Simulation summary

Ag3IBr6 (P2_1, monoclinic) / r2SCAN+rVV10 / cell volume per atom: 31 Å^3/atom
TlGaSiO4 (P63) / r2SCAN meta-GGA / cell volume per atom: 15 Å^3/atom
C18H9N5 (P-1, triclinic) / r2SCAN+rVV10 / cell volume per atom: 10 Å^3/atom
RbIn2NpBr6 (R3, rhombohedral) / r2SCAN+rVV10 / cell volume per atom: 38 Å^3/atom
Pt6CuIn (P4/mmm) / r2SCAN meta-GGA / cell volume per atom: 15 Å^3/atom
K5OI2Br (Immm) / r2SCAN+rVV10 / cell volume per atom: 35 Å^3/atom
C11H15LaO10 (P-1, triclinic) / r2SCAN+rVV10 / cell volume per atom: 10 Å^3/atom
Cs3Cr2I9 (R-3c, rhombohedral) / r2SCAN+U+rVV10 / cell volume per atom: 40 Å^3/atom; vs experiment: volume 42.49 Å³/atom (diffraction)
Y2InAl (P4/mmm, tetragonal) / r2SCAN meta-GGA / cell volume per atom: 25 Å^3/atom
K6H2ClF3 (C2/m, monoclinic) / r2SCAN meta-GGA / cell volume per atom: 22 Å^3/atom
Fe2CoRh8 (C2/m, monoclinic) / r2SCAN meta-GGA / cell volume per atom: 13 Å^3/atom
Cr2Ni6Pd (C2/m, monoclinic) / r2SCAN meta-GGA / cell volume per atom: 11 Å^3/atom
Ca8IrGa2 (C2/m, monoclinic) / r2SCAN meta-GGA / cell volume per atom: 29 Å^3/atom
Mn3Rh4Al (Pmmm) / r2SCAN meta-GGA / cell volume per atom: 14 Å^3/atom
MgCoRuSi (F-43m) / r2SCAN meta-GGA / cell volume per atom: 12 Å^3/atom
Ta5Mo4Ir (P4/mmm) / r2SCAN meta-GGA / cell volume per atom: 17 Å^3/atom
TlAg3S2 (Pbcn, orthorhombic) / r2SCAN meta-GGA / cell volume per atom: 22 Å^3/atom; vs experiment: volume 21.01 Å³/atom (diffraction)
Ti2Ni2Cu2InGa (P-4m2, tetragonal) / r2SCAN meta-GGA / cell volume per atom: 14 Å^3/atom
K2Mg5Sn3 (I4/mmm, tetragonal) / r2SCAN meta-GGA / cell volume per atom: 29 Å^3/atom
In4As3Te (I-42m, tetragonal) / r2SCAN+rVV10 / cell volume per atom: 31 Å^3/atom
Mg4NbPd5 (P4/mmm, tetragonal) / r2SCAN meta-GGA / cell volume per atom: 16 Å^3/atom
ScAlB3 (Cmcm, orthorhombic) / r2SCAN meta-GGA / cell volume per atom: 10 Å^3/atom
Tl3Mg2Br7 (Cmmm) / r2SCAN+rVV10 / cell volume per atom: 30 Å^3/atom
SrCa6La (C2/m, monoclinic) / r2SCAN meta-GGA / cell volume per atom: 45 Å^3/atom
NiRh2 (Pmmm, orthorhombic) / r2SCAN meta-GGA / cell volume per atom: 13 Å^3/atom
CeAuAl (Pnma, orthorhombic) / r2SCAN meta-GGA / cell volume per atom: 22 Å^3/atom
HfMoAl (Amm2, orthorhombic) / r2SCAN meta-GGA / cell volume per atom: 18 Å^3/atom
Sr3LaTi4O12 (Amm2, orthorhombic) / r2SCAN+U / cell volume per atom: 12 Å^3/atom
Ti2Ni2Ir2ZnAl (P-4m2) / r2SCAN meta-GGA / cell volume per atom: 13 Å^3/atom
FeIrPd (P4/nmm, tetragonal) / r2SCAN meta-GGA / cell volume per atom: 14 Å^3/atom
CaMnRh (P4/nmm, tetragonal) / r2SCAN meta-GGA / cell volume per atom: 21 Å^3/atom
MgTh8S17 (C2/m, monoclinic) / r2SCAN meta-GGA / cell volume per atom: 24 Å^3/atom